Computed values

Sc2Te3 in R-3 by HSE06 -> calculated lowest direct bandgap 1.126 eV
tetragonal calcium ruthenium silicide CaRuSi2 in P4/mmm, no. 123 by SOGGA11 -> Debye temperature from elastic constants 367.9 K
Sc3HfZr2Ni6 in C2/m by HSE06 -> average volume per atom 16 Å³/atom
tetragonal intermetallic TaNbPd2 in P4/mmm, no. 123 by r2SCAN+SOC (remark: doubtful) -> average v_F 4.772 10⁵ m/s
tetragonal Cd1 Ge2 Mg1 P4 in I-4, no. 82 by PBEsol -> average volume per atom 22 Å³/atom
hexagonal magnesium scandium gold silicide MgScAu2Si2 in P-6m2, no. 187 by vdW-DF-cx -> average volume per atom 18 Å³/atom
tetragonal intermetallic Sc3Ni2Cd in P4/mmm, no. 123 by SevenNet-l3i5 (machine-learned potential) -> wavenumber of the lowest-lying optical phonon at the Brillouin zone centre (negative if imaginary) 55.25 cm-1
tetragonal As3 Ca4 Cu4 Sb1 in I4mm, no. 107, at 5 GPa by r²SCAN (remark: without LO-TO splitting) -> ω_max(Γ) 252 cm-1
monoclinic tantalum manganese chromium sulfide TaMnCrS6 in Cm, no. 8 by r2SCAN+rVV10 (remark: doubtful: the gap is so narrow that the bands may be crossed or inverted) -> calculated E_gap 0.1 eV
monoclinic Cd3 S3 Te1 Zn1 in Pm, no. 6, +0.5% biaxial strain in the (010) plane by GLLB-SC -> calculated lowest direct bandgap 1.546 eV
Mg3PdAl3Ge2 in P-62m by PBEsol -> N(E) within ~0.2 eV of E_F 0.191 states/eV per atom, G_Hill 42.41 GPa, VRH Young's modulus 108.4 GPa, elastic stiffness c11 141.4 GPa, elastic stiffness c12 50.46 GPa, elastic stiffness c13 54.61 GPa
HgPbS2 in P-4m2 by PBEsol (remark: doubtful: the cell and its end members may not have kept one structure) -> ΔE_mix vs. F-43m HgS and F-43m PbS 32.04 meV atom⁻¹
trigonal C4 Nb1 Si1 Ti2 in P3m1, no. 156 by HISS -> average volume per atom 12 Å³/atom
ScYAlN3 in P-3m1 by PET-OMAD-S (machine-learned potential) (remark: without LO-TO splitting) -> ω_max(Γ) 683 cm-1
trigonal cadmium mercury zinc selenide CdHgZn2Se4 in P3m1, no. 156, +2.25% shear strain between [11-20] and [1-100] by r²SCAN -> wavenumber of the lowest-lying optical phonon at the Brillouin zone centre (negative if imaginary) 20.24 cm-1
monoclinic Ag2 Ba2 S2 Se1 in C2/m, no. 12, +3% biaxial strain in the (001) plane by r²SCAN -> average volume per atom 30 Å³/atom
hexagonal titanium niobium aluminum carbide TiNbAlC in P63mc, no. 186 by PET-OMAD-S (machine-learned potential) (remark: without LO-TO splitting) -> ω_max(Γ) 661 cm-1
Ba3Sc2S6 in I4/mmm, on the lattice of Ba3Lu2S6 by r2SCAN+D3(BJ) -> wavenumber of the lowest-lying optical phonon at the Brillouin zone centre (negative if imaginary) 39.95 cm-1, ε_∞ (isotropic average) 5.091, n_∞ (orientational average) 2.256
monoclinic lithium sodium indium iodide Li2NaInI4 in P2/m, no. 10 by PBEsol -> E_form -1.2 eV/atom
trigonal B1 C1 Ti2 in P-3m1, no. 164 by LDA -> E_form -0.6 eV/atom
monoclinic Hf2 Se1 Te1 in Pc, no. 7 by N12-SX -> average volume per atom 21 Å³/atom
trigonal barium lead tantalum oxide Ba3PbTa2O9 in P-3m1, no. 164 by MACE-MPA-0 (machine-learned potential) -> elastic stiffness c44 42.43 GPa, polycrystalline Poisson's ratio ν (Hill average) 0.310, isotropic aggregate V_P 4.798 km s⁻¹, S-wave velocity of the polycrystalline material 2.516 km s⁻¹, Debye temperature from elastic constants 329.3 K
Ru2GeSb in Pmc21 by PET-OMAD-S (machine-learned potential) -> bulk elastic modulus 159 GPa
PdSe2 in Pa-3, at 4 GPa by vdW-DF -> calculated E_gap 0.0 eV [experimental value: PdSe2 (layered pentagonal, Pbca) at ambient pressure: band gap = 0.49 eV (300 K, photoconductor spectral response)]
W4S5Se3 in P3m1, at 0.5 GPa by r2SCAN+D3(BJ) (remark: without LO-TO splitting) -> ω_max(Γ) 437 cm-1
tetragonal Bi1 Cu2 La1 O2 Te2 in P4mm, no. 99, on the lattice of LaYCu2O2Te2 by HSE06 -> calculated E_gap 0.8 eV
NbRh5 in Cmmm, -1.2% biaxial strain in the (001) plane by PET-OMAD-S (machine-learned potential) -> average volume per atom 14 Å³/atom
orthorhombic scandium gallium indium nitride Sc3GaInN5 in Imm2, no. 44 by HSE06 -> calculated E_gap 2.1 eV
orthorhombic B2 N1 P1 in Amm2, no. 38 by AFQMC -> cohesion energy 5.351 eV/atom
LaAuTe2 in Pnnm by HSE06 -> ρ_calc 7.013 g/cm3, mean NN distance 2.765 Å, cell length a 7.104 Å, b lattice parameter 8.067 Å, lattice parameter c 4.884 Å, average distance from the Te site to the atoms in its nearest-neighbour shell 2.608 Å
Rh2As2SeS in P21 by evGW0@PBEsol -> calculated E_gap 1.7 eV
Cs3KH4O4 in P1 by HSE06 -> calculated E_gap 5.3 eV